Computed values

1. ordered ScTe₀.₅Se₀.₅ [#123]: RPA@r²SCAN ΔEf -1.4 eV per atom
2. tetragonal LaVO4 [I41/amd], +1% uniaxial strain along [100]: r²SCAN E_strain 0.702 meV/atom, σ_uniaxial (tensile > 0) 1.759 GPa
3. Cd3HgSeS3 [Ima2]: MACE-MPA-0 (machine-learned potential) ΔEf -0.5 eV per atom
4. Au₄W [#87]: PBEsol min. optical phonon freq. at Γ (imag. as negative) 78.50 1/cm
5. Zn₃Hg₃S₂Se₄ [#8]: HSEsol theoretical Eg (direct) 0.979 eV
6. BiNS₂Cl₆ [#71]: r²SCAN+D4 electron effective mass m* 0.58 mₑ
7. Cu₃AsCl₃ [#6]: PBEsol min. optical phonon freq. at Γ (imag. as negative) 45.04 1/cm
8. BiAuCs₂ [#63], +3% biaxial strain in the (100) plane: PBEsol hole effective mass (harmonic mean over directions) 1.063 mₑ, E_strain 6.654 meV/atom, mean in-plane normal stress in the tension-positive convention 0.812 GPa
9. AlW₂ZrC₂ [#194]: PET-OMat-S (machine-learned potential) average volume per atom 13 Å3/atom
10. YSr₂O₃ [#164], P3m1 order with 33% unlike pairs: SevenNet-l3i5 (machine-learned potential) energy per atom referenced to the P3̄m1-ordered phase with 33% unlike pairs 0.000 meV/atom
11. C7H16F3NO3S [P-1]: rVV10 electron effective mass m* 1.17 mₑ
12. MgCa₄Sr [#123]: r²SCAN average volume per atom 41 Å3/atom
13. Au₂ScYSi₂ [#156]: PET-MAD-S 1.6 (machine-learned potential) G_VRH 52.02 GPa, Hill Young's modulus EH 133.6 GPa, second-order elastic constant C11 200.0 GPa, second-order elastic constant C12 93.13 GPa, second-order elastic constant C13 73.11 GPa, second-order elastic constant C33 108.8 GPa
14. LaSnO2Br [Fmm2]: r²SCAN ΔEf -2.5 eV per atom
15. SnCa₃F₂ [#63]: HSE06 (remark: doubtful) electron effective mass m* 0.50 mₑ
16. Sc4RhCu2Sn [R-3m]: PBEsol average volume per atom 18 Å3/atom
17. ZnNa₂Br₄ [#65]: HSE06 average volume per atom 29 Å3/atom [expt.: ZnNa2Br4 (Pnma): volume 29.81 Å³/atom (diffraction)]
18. ordered InP₀.₅As₀.₅ [#166]: SCAN+rVV10 average volume per atom 27 Å3/atom
19. VRh [P4/mmm]: LDA N(E) within ~0.2 eV of EF 1.063 states/eV per atom, avg. Fermi velocity vF 4.555 10⁵ m/s
20. Al₂Fe₃Ti [#123], -1.2% biaxial strain in the (001) plane: PET-OMat-S (machine-learned potential) E_strain 2.779 meV/atom, mean in-plane normal stress in the tension-positive convention -3.092 GPa
21. La2Ir4GaSn3 [P-4m2]: r²SCAN average volume per atom 21 Å3/atom
22. C₁₄H₁₂N₂O₄ [#2], at 1.5 GPa: r²SCAN+D3(BJ) (remark: without LO-TO splitting) top zone-centre optical mode 3251 1/cm
23. Al₃AgNi₂ [#156]: r²SCAN+rVV10 N(E) within ~0.2 eV of EF 0.409 states/eV per atom
24. Pt₂HfNbTe₈ [#12]: MS1 theoretical bandgap energy 0.0 eV